Computed values

PBEsol run on tetragonal LiCaMg₂ (space group P4/mmm, #123), ε_biax = +3.6% in the (001) plane (remark: doubtful) finished: energy relative to the unstrained cell = 8.356 meV/atom
revPBE+D3(BJ) run on monoclinic magnesium metasilicate (space group C2/m, #12) finished: formation energy = -2.73 eV per atom; vs measured: MgSiO3 (enstatite, Pbca): formation enthalpy = -1548.9 kJ/mol (298 K)
PBEsol run on In2B2P3As (space group Pm) finished: density = 4.760 g/cm³, mean distance to the nearest neighbour = 2.144 Å, lattice constant a = 6.373 Å, lattice constant b = 3.579 Å, lattice constant c = 6.742 Å, β of the conventional cell = 108.1 °
PET-OMat-S (machine-learned potential) run on simple cubic tin finished: volume = 29.4 Å³ per atom; vs measured: Sn (I41/amd): volume = 27.06 Å³/atom (298 K, diffraction)
PBEsol run on rhombohedral sodium lanthanum sulfide (space group R3̄m, #166) finished: density = 3.786 g/cm³, mean distance to the nearest neighbour = 2.891 Å, lattice constant a = 4.185 Å, lattice constant c = 19.61 Å, mean distance from the La site to its 6 nearest neighbours = 2.864 Å
Stillinger-Weber (force field) run on rhombohedral ordered HgS₀.₈Se₀.₂ (space group R3m, #160) (remark: without LO-TO splitting) finished: highest zone-center phonon = 346 cm⁻¹
revPBE run on tetragonal Ru₂PtNi (space group P4/mmm, #123), +2.4% [100] uniaxial strain finished: density of states within about 0.2 eV of the Fermi level = 1.630 states/eV per atom, mean Fermi velocity = 3.123 10⁵ m/s
PBEsol run on orthorhombic TiTaSiGe (space group Pmmm, #47), ε_biax = -4.5% in the (001) plane finished: longest distance from Si to its first shell of neighbours = 2.990 Å, strain normal to the (001) plane = 5.169 %
PBE run on trigonal Pb₂SnSe₃ (space group P3̄m1, #164) finished: lattice constant a = 4.360 Å, lattice constant c = 10.69 Å, density = 7.267 g/cm³, mean distance to the nearest neighbour = 3.072 Å
PBE+D3(BJ) run on rhombohedral tantalum ditelluride (space group R3̄m, #166) finished: density = 9.335 g/cm³, mean distance to the nearest neighbour = 2.789 Å, lattice constant a = 3.616 Å, lattice constant c = 20.56 Å, mean distance from the Te site to its 3 nearest neighbours = 2.789 Å; vs measured: density = 9.4 g/cm³ (rhombohedral)
PBEsol run on cubic ordered Al₀.₇₅Ga₀.₂₅P (space group P4̄3m, #215), -1.5% [001] uniaxial strain (remark: without LO-TO splitting) finished: highest zone-center phonon = 437 cm⁻¹
PBEsol run on PbSi3C2Ge2 (space group Cmm2) (remark: doubtful: it includes the strain energy of another functional's geometry) finished: formation energy = 0.44 eV per atom
r2SCAN run on cubic Au₂InScF₆ (space group Fm3̄m, #225) finished: density of states within about 0.2 eV of the Fermi level = 0.345 states/eV per atom
r2SCAN run on tetragonal ordered Nb₀.₅Ta₀.₅O₂ (space group I4̄m2, #119) (remark: doubtful: it includes the strain energy of another functional's geometry) finished: formation energy = -2.80 eV per atom
PBEsol run on CaCdBiF (space group P4/nmm) finished: lowest optical phonon at the zone centre (negative if imaginary) = 48.03 cm⁻¹
PBEsol run on rhombohedral Zr₃Si₃N₈ (space group R3̄m, #166), +1.5% [112̄0] uniaxial strain finished: lattice constant a = 5.870 Å, lattice constant c = 15.16 Å, density = 5.120 g/cm³, mean distance to the nearest neighbour = 1.965 Å, shortest distance from Zr to its first shell of neighbours = 2.013 Å, longest distance from Zr to its first shell of neighbours = 2.185 Å
PBEsol run on monoclinic LaCuS₂ (space group P2₁/c, #14) finished: hole mass (harmonic mean over directions) = 0.454 m_e
PET-OMat-S (machine-learned potential) run on hexagonal SrScCu₁₀ (space group P6/mmm, #191), +1.5% [0001] uniaxial strain finished: volume = 15.1 Å³ per atom
r2SCAN run on Hf3N4 (space group I-43d) finished: theoretical band gap = 2.23 eV; vs measured: Hf3N4 (cubic Th3P4 type, I-43d): band gap = 1.8 eV (nearly direct; spectroscopy combined with theory, soft X-ray spectroscopy)
SevenNet-0 (machine-learned potential) run on YSc4InN6 (space group C2/m), +1.6% biaxial strain in the (001) plane finished: energy relative to the unstrained cell = 6.977 meV/atom, mean in-plane stress, positive in tension = 5.605 GPa
PBEsol run on Ba2SrTi3O9 (space group P-3m1) finished: lowest optical phonon at the zone centre (negative if imaginary) = -151.1 cm⁻¹, mean electronic relative permittivity = 6.596, long-wavelength refractive index (mean over directions) = 2.568
PET-OMAD-S (machine-learned potential) run on chalcopyrite InGaP2 (space group I-42d), +1.5% biaxial strain in the (001) plane finished: energy relative to the unstrained cell = 3.005 meV/atom, mean in-plane stress, positive in tension = 1.385 GPa
LDA run on hcp Mg (space group P63/mmc) finished: density of states within about 0.2 eV of the Fermi level = 0.383 states/eV per atom, mean Fermi velocity = 10.55 10⁵ m/s
GW (G0W0 from PBE) run on orthorhombic tin monoxide (space group Cmc2₁, #36), under 6 GPa pressure finished: theoretical smallest direct gap = 1.538 eV; vs measured: SnO (P4/nmm) at ambient pressure: smallest direct gap = 2.5 eV
PBE run on TiNbAl2 (space group P4/mmm) finished: resistivity times mean free path, ρλ (along c) = 11.30 10⁻¹⁶ Ω m²
r2SCAN run on monoclinic Sn₃Si₄C₅Ge₂ (space group Cm, #8) finished: shortest distance from Si to its first shell of neighbours = 1.819 Å, longest distance from Si to its first shell of neighbours = 2.001 Å
r2SCAN run on IrO2 (space group P42/mnm), +2% uniaxial strain along [001], other dimensions held finished: lowest optical phonon at the zone centre (negative if imaginary) = 174.9 cm⁻¹
PBEsol run on HfNbFe4 (space group F-43m) finished: density of states within about 0.2 eV of the Fermi level = 1.170 states/eV per atom, spin polarisation near the Fermi level = -29.16 %, largest spin moment on one atom = 1.639 μB
Stillinger-Weber (force field) run on monoclinic Cd₃S₂Se (space group Cm, #8), ε_biax = -2.25% in the (100) plane finished: energy relative to the unstrained cell = 10.01 meV/atom, mean in-plane stress, positive in tension = -2.837 GPa
PBE run on w-boron nitride (space group P6₃mc, #186), +2% [11̄00] uniaxial strain finished: volume = 6.1 Å³ per atom; vs measured: unstrained BN (F-43m): volume = 5.91 Å³/atom (diffraction)
PBE run on orthorhombic CoNi₂Si₆ (space group Immm, #71), +2% [100] uniaxial strain finished: density of states within about 0.2 eV of the Fermi level = 0.157 states/eV per atom
SevenNet-0 (machine-learned potential) run on TiO2(B) (space group C2/m), +1.2% uniaxial strain along [010] finished: volume = 12.3 Å³ per atom; vs measured: unstrained TiO2 (P42/mnm): volume = 10.41 Å³/atom (diffraction)